Simulation summary

cubic SrPt2(100) surface in Fd-3m, cubic (slab: large) was studied in DFT-r2SCAN, where its H adsorption energy (r2SCAN) equals -0.829 eV.
La3BiO7 in Cmcm was studied in G0W0 with spin-orbit coupling, where its calculated band gap Eg equals 3.26 eV.
orthorhombic HfTi4N6 in Cmcm, orthorhombic was studied in DFT-r2SCAN, where its magnetization M equals 0.00 μB per atom.
Within r2SCAN+rVV10, orthorhombic Ca2PdZn2 in Immm, orthorhombic is found to have an enthalpy of formation of -0.46 eV/atom.
delta-TaN(100) surface was studied in r2SCAN+rVV10, where its surface energy per unit area equals 1.55 J/m².
Within DFT-r2SCAN, triclinic Rb2AgAsS4 in P-1, triclinic is found to have a K0 of 18 GPa.
orthorhombic Ba3Ag4Sn4 in Immm, orthorhombic was studied in DFT-r2SCAN, where its shear modulus μ equals 19 GPa and its Young's modulus equals 51 GPa.
Within r2SCANh, tetragonal Ca16TiGe15N32 in I-4, tetragonal is found to have a volume per atom of 13.1 A^3/atom.
monoclinic Zn2Sn3O8 in C2/m, monoclinic was studied in DFT-HSE06, where its calculated band gap Eg equals 3.13 eV.
Within G₀W₀@r2SCAN, orthorhombic RbBaPS4 in Pnma, orthorhombic is found to have a calculated G₀W₀ quasiparticle band gap of 4.23 eV.
tetragonal AgCuHgSnS4(112) surface in I-4, tetragonal was studied in DFT-r2SCAN, where its surface energy per unit area equals 0.47 J/m².
Within r2SCAN+U, tetragonal Li24PbMn3Cl32 in I4/mmm, tetragonal is found to have a K0 of 30 GPa.
Within r2SCAN+rVV10, NiAs-type NiSe (no spin) is found to have an enthalpy of formation of -0.28 eV/atom. Experiment gives NiSe (phase not stated) a formation enthalpy of -14.1 kcal/mol, or -0.306 eV/atom (298 K).
BeCr2O4 in Pnma was studied in DFT-r2SCAN, where its enthalpy of formation equals -2.61 eV/atom.
Within DFT-r2SCAN, an isolated Sb solute atom in orthorhombic Ta4SiC2 in Cmcm, orthorhombic is found to have a solution enthalpy ΔH_sol of antimony of 2.47 eV, a Sb solution enthalpy at saturation of 2.47 eV and a change in supercell volume due to one Sb atom of 9.0 Å3.
monoclinic BaCa7Sn4Se16 in C2/m, monoclinic was studied in HSEsol, where its calculated density equals 4.41 g/cm3.
Within DFT-HSE06, tetragonal Zn4BeS5 in I-4m2, tetragonal is found to have a calculated band gap Eg of 3.75 eV.
AlB2-type LuB2 was studied in DFT-r2SCAN, where its K0 equals 183 GPa.
Ag2RuBr6 in R-3 was studied in r2SCAN+rVV10, where its shear modulus μ equals 9 GPa and its Young's modulus equals 23 GPa.
cubic CaAl2O4(311) surface in Fd-3m, cubic was studied in r2SCAN+rVV10, where its ionization potential (IP) equals 5.09 eV.
tetragonal BiOI(001) surface in P4/nmm, tetragonal was studied in band alignment (HSE06, as a correction to r2SCAN+rVV10), where its HER driving force of conduction-band electrons at pH 7 from HSE06 equals -0.40 eV, its VBM offset below the O₂/H₂O redox level at pH 7 (HSE06) equals 1.60 eV and its HSE06 limiting driving force for water splitting at pH 7 on the most stable surface equals -0.40 eV.
CsCd4As3 in P4/mmm was studied in DFT-r2SCAN, where its calculated density equals 5.97 g/cm3, its decomposition energy ΔEd (compound minus competing phases) equals -14 meV atom⁻¹ and its cohesion energy equals 2.06 eV/atom.
Within r2SCAN+rVV10, monoclinic InAl2N3 in Cm, monoclinic is found to have a shear modulus μ of 94 GPa and a Young's modulus of 241 GPa.
Within DFT-r2SCAN, monoclinic AgNiPd2O6(001) surface in C2/m, monoclinic is found to have a surface energy per unit area of 0.49 J/m².
Ca5Ir3O12 in P-62m was studied in DFT-r2SCAN, where its K0 equals 135 GPa.
orthorhombic Nb3SiN in Cmcm, orthorhombic was studied in DFT-r2SCAN, where its shear modulus μ equals 124 GPa and its Young's modulus equals 317 GPa.
tetragonal KInTe2 in I4/mcm, tetragonal was studied in r2SCANh, where its volume per atom equals 35.1 A^3/atom. Experiment gives it a volume of 33.53 Å³/atom (diffraction).
Within DFT-r2SCAN, the (001) surface of ZnGaAlO4 in Imma is found to have a surface energy per unit area of 1.54 J/m².
Within r2SCAN+rVV10, tetragonal ScAsO4 in I4_1/a, tetragonal is found to have an enthalpy of formation of -2.54 eV/atom.
Within r2SCAN+rVV10, orthorhombic RbGdCdSe3(011) surface in Cmcm, orthorhombic is found to have a surface energy per unit area of 0.49 J/m².
Within DFT-r2SCAN, orthorhombic Cu2ZnSnSe2S2 in Fmm2, orthorhombic is found to have a magnetization M of 0.00 μB per atom.
cubic Fe9Co7 in Pm-3m, cubic was studied in DFT-PBEsol, where its K0 equals 222 GPa.